Simulation summary

DFT-PBE predicts that MoSnO₄ (Cmmm, No. 65) (+0.5% biaxial strain in the (001) plane) has an average volume per atom of 12.3 Å³ per atom.

PW91 gives Re2Pt2SnSb (R3m) (remark: doubtful: it includes the strain energy of another functional's geometry) a formation energy of 0.62 eV/atom.

PBE+U gives Ti₂Gd₂O₅Se₂ (I4/mmm, No. 139) a formation energy of -3.20 eV/atom.

DFT-PBEsol gives Ca2In3As3 (P4mm) (+1% uniaxial strain along [110], other dimensions held) a mean nearest-neighbour (NN) spacing of 2.971 Å, a min. Ca–1NN distance of 3.012 Å and a longest Ca bond length in the first coordination shell of 3.597 Å.

DFT-PBEsol gives InCuAgIr (Pmmm, No. 47) (-2.25% biaxial strain in the (001) plane) (remark: doubtful) a mean biaxial stress (tension positive) of -6.642 GPa.

rVV10 predicts that MnBr2 (C2/m) (+1.6% biaxial strain in the (001) plane, other dimensions held) has a net magnetization of 0.00 μ_B/atom.

DFT-PBEsol gives a free-standing 2D crystal of SnSe (remark: doubtful) an E_vac − E_CBM of 3.51 eV.

MACE-MPA-0+D3(BJ) (machine-learned potential) gives ZrHfO₄ (P4̄m2, No. 115) (+1.5% shear strain between [001] and [110]) (remark: without LO-TO splitting) a highest phonon wavenumber at q = 0 (without LO–TO splitting) of 642 cm-1.

DFT-PBE predicts that SnGeSi₁₄ (P4̄2m, No. 111) has an average volume per atom of 21.4 Å³ per atom.

DFT (LDA) gives Ge₅Sn₇ (Cm, No. 8) a theoretical E_gap of 0.00 eV.

DFT-PBEsol predicts that a free-standing 2D crystal of BiSbTe₃ (+1.5% biaxial strain in its plane) has a VBM depth below vacuum of 5.23 eV.

In experiments on Fe (Im-3m), the volume is 11.78 Å³/atom (298 K, diffraction). DFT-PBE predicts that bcc Fe has an average volume per atom of 11.3 Å³ per atom.

DFT-PBEsol gives KBTe₂ (Cm, No. 8) (at 5 GPa) an average volume per atom of 25.1 Å³ per atom.

PBE+D3 predicts that CuPt-ordered Ga₂PAs has a CBM effective mass of 0.06 mₑ.

DFT-PBE predicts that Zr₂SrBaO₆ (P4/mmm, No. 123) has a CBM effective mass of 0.51 mₑ.

PET-OMat-S (machine-learned potential) predicts that Co₂Pt₂SiGe₃ (Pm, No. 6) has a B0 of 155 GPa.

When TaYO4 (phase not stated) is measured, the optical gap is 5.1 eV (undoped, absorption and luminescence spectra). PBE0@PBE predicts that TaYO₄ (P4̄m2, No. 115) has a theoretical E_gap of 5.06 eV.

PET-OMAD-S (machine-learned potential) gives TiTaCSi (R3m, No. 160) a wavenumber of the lowest-lying optical phonon at the Brillouin zone centre (negative if imaginary) of 148.9 cm-1.

PET-OMat-S (machine-learned potential) gives AlCd₂Mn (Fm3̄m, No. 225) an average volume per atom of 18.5 Å³ per atom.

DFT-PBEsol gives W₂GeSiO₈ (P3m1, No. 156) (on the lattice of Hf2GeSiO8) (remark: doubtful) a density of states N(E) averaged over approximately EF ± 0.4 eV of 0.324 states/eV per atom.

HSE06@PBE predicts that Ga₄P₂AsSb (I4̄, No. 82) (-0.8% biaxial strain in the (110) plane) has a theoretical E_gap of 1.44 eV.

PET-OMAD-S+D3(BJ) (machine-learned potential) predicts that In3GaTe2Se2 (P3m1) (+0.5% biaxial strain in the (0001) plane) has a strain energy of 0.374 meV per atom and a mean biaxial stress (tension positive) of 0.389 GPa.

PET-OMat-S (machine-learned potential) predicts that Nb₄C₃Hf (P6₃/mmc, No. 194) has an average volume per atom of 13.9 Å³ per atom.

As measured, NbNaO3 (Pbcm) has a band gap of 3.4 eV (photoconductivity). DFT-PBEsol predicts that NbNaO₃ (Pm, No. 6) has a theoretical E_gap of 1.96 eV.